{"compound": "HgMg4S5", "space_group": "Cm", "system": "Cl substituting for S (site 2 of 5), 1 in 15", "method": "PBEsol", "remark": "doubtful: the moment doesn't fit the electron count, so bands are partly filled on this k-mesh", "calculated widest gap near the Fermi level [eV]": 1.693, "calculated gap between filled and empty levels [eV]": 0.000}
{"compound": "LaOI", "space_group": "P4/nmm", "system": "neutral H interstitial, 24-atom cell", "lab value": "undoped LaOI (P4/nmm): band gap 4.82 eV (powder, diffuse reflectance)", "method": "PW91", "calculated widest gap near the Fermi level [eV]": 3.180, "calculated gap between filled and empty levels [eV]": 0.000}
{"compound": "trigonal Mo3Se2Te6W", "space_group": "P3m1, no. 156", "method": "LDA", "calculated widest gap near the Fermi level [eV]": 0.303, "calculated gap between filled and empty levels [eV]": 0.303}
{"compound": "GeBi3SbSe7", "space_group": "P3m1", "method": "LDA", "calculated widest gap near the Fermi level [eV]": 0.297, "calculated gap between filled and empty levels [eV]": 0.297}
{"compound": "monoclinic ClCu3S3Te", "space_group": "Cm, no. 8", "system": "V_Te⁰, under +0.5% of biaxial strain in the (11-20) plane, 32-atom cell", "method": "optB88-vdW", "calculated widest gap near the Fermi level [eV]": 0.386, "calculated gap between filled and empty levels [eV]": 0.000}
{"compound": "orthorhombic HfO8TiZr2", "space_group": "Cmm2, no. 35", "method": "HSE06", "calculated widest gap near the Fermi level [eV]": 4.119, "calculated gap between filled and empty levels [eV]": 4.119}
{"compound": "tetragonal AlNbO6Pb2", "space_group": "P4/mmm, no. 123", "method": "LDA", "calculated widest gap near the Fermi level [eV]": 0.719, "calculated gap between filled and empty levels [eV]": 0.719}
{"compound": "trigonal Al4S2SeTe", "space_group": "P3m1, no. 156", "system": "Ge_Al (site 1 of 4), 1 in 16", "method": "HSE06", "remark": "doubtful", "calculated widest gap near the Fermi level [eV]": 0.320, "net spin moment of the cell [μB]": 0.500, "largest spin moment on one atom [μB]": 0.011}
{"compound": "CdZn2O3", "space_group": "P63mc", "system": "S substituting for O (next to 4 Zn), 1 in 18", "method": "HSE06@PBE", "calculated widest gap near the Fermi level [eV]": 1.587, "calculated gap between filled and empty levels [eV]": 1.587}
{"compound": "SnSSe", "system": "F substituting for S in a sheet, 8.33% F", "method": "LDA", "calculated widest gap near the Fermi level [eV]": 0.754, "calculated gap between filled and empty levels [eV]": 0.000}
{"compound": "rhombohedral SSeZn2", "space_group": "R3m, no. 160", "system": "Sb_S, 1 in 7", "method": "PBEsol", "calculated widest gap near the Fermi level [eV]": 0.989, "calculated gap between filled and empty levels [eV]": 0.026}
{"compound": "trigonal AlN2Sc", "space_group": "P3m1, no. 156", "system": "Si_Al, 11.1% Si", "method": "PBE", "calculated widest gap near the Fermi level [eV]": 2.775, "calculated gap between filled and empty levels [eV]": 0.000}